Computed values

Task: estimate the DFT-LDA result for Al2B6Sc (P6/mmm, no. 191) (remark: doubtful: it includes the strain energy of another functional's geometry).
Answer: ΔEf -0.37 eV per atom

Task: estimate the MACE-MPA-0 (machine-learned potential) result for AuLi3Se2 (R-3c, no. 167).
Answer: ΔEf -0.95 eV per atom

Task: estimate the r2SCAN meta-GGA result for Be7CdS5Se3 (P3m1, no. 156).
Answer: ΔEf -1.01 eV per atom

Task: estimate the r²SCAN+SOC result for Bi2In2Sn (C2/m, no. 12).
Answer: ΔEf 0.12 eV per atom

Q: What does vdW-DF3-opt2 give for AuPdSn (Imm2, no. 44) (remark: doubtful: it includes the strain energy of another functional's geometry)?
A: The ΔEf is -0.19 eV per atom.

Task: estimate the LAK result for CdGaPt2 (P4/mmm, no. 123) (remark: doubtful: it includes the strain energy of another functional's geometry).
Answer: ΔEf -0.52 eV per atom

Task: estimate the r²SCAN+SOC result for ScZrZnCd (I4/mmm).
Answer: ΔEf -0.26 eV per atom

Task: estimate the r2SCAN meta-GGA result for Bi2Se2Te (I4/mmm, no. 139).
Answer: ΔEf -0.07 eV per atom
As measured, Bi2Se2Te (R-3m) has a formation enthalpy of -128 kJ/mol.

Task: estimate the r²SCAN+SOC result for Al2AsGa2N3 (Pmm2, no. 25) (remark: doubtful: it includes the strain energy of another functional's geometry).
Answer: ΔEf -0.72 eV per atom

Task: estimate the r²SCAN+D3(BJ) result for AsC2Zr3 (P63/mmc, no. 194).
Answer: ΔEf -1.18 eV per atom

Task: estimate the r2SCAN meta-GGA result for GeLiN (P63mc, no. 186).
Answer: ΔEf -0.42 eV per atom

Task: estimate the MS-B86bl result for Cu3O3TeV (R3m, no. 160).
Answer: ΔEf -0.78 eV per atom

Q: What does PET-MAD-S 1.6 (machine-learned potential) give for Cd8S5Te3 (P3m1)?
A: The ΔEf is -0.70 eV per atom.

Task: estimate the rVV10 result for CaClNaS (R3m, no. 160).
Answer: ΔEf -2.06 eV per atom

Q: What does r2SCAN meta-GGA give for antifluorite Na2S?
A: The ΔEf is -1.29 eV per atom.
As measured, it has a formation enthalpy of -365 kJ/mol (298 K, thermochemical tables).

Q: What does MACE-MPA-0 (machine-learned potential) give for Al2LaPt2 (P4/mmm, no. 123)?
A: The ΔEf is -1.04 eV per atom.

Q: What does PET-OMat-S (machine-learned potential) give for As2BaHgSr (Cmc21, no. 36)?
A: The ΔEf is -0.89 eV per atom.

Task: estimate the MACE-MPA-0 (machine-learned potential) result for Mn3CoRu5Bi3 (Imm2).
Answer: ΔEf 0.21 eV per atom

Q: What does r2SCAN meta-GGA give for Ga2InNaS4 (I4/m, no. 87)?
A: The ΔEf is -0.83 eV per atom.

Task: estimate the r²SCAN+SOC result for LaPdSn (P-6m2).
Answer: ΔEf -0.97 eV per atom

Task: estimate the r²SCAN+rVV10 result for BaO6PbTi2 (P4mm, no. 99).
Answer: ΔEf -3.04 eV per atom

Task: estimate the DFT-LDA result for CaMg3 (P63/mmc, no. 194) (remark: doubtful: it includes the strain energy of another functional's geometry).
Answer: ΔEf -0.06 eV per atom

Task: estimate the PET-OMat-S (machine-learned potential) result for Yb4Ag3PtSb4 (P-43m).
Answer: ΔEf -0.62 eV per atom

Q: What does GGA-PBEsol give for Cl6CsInRb2 (R3, no. 146)?
A: The ΔEf is -1.71 eV per atom.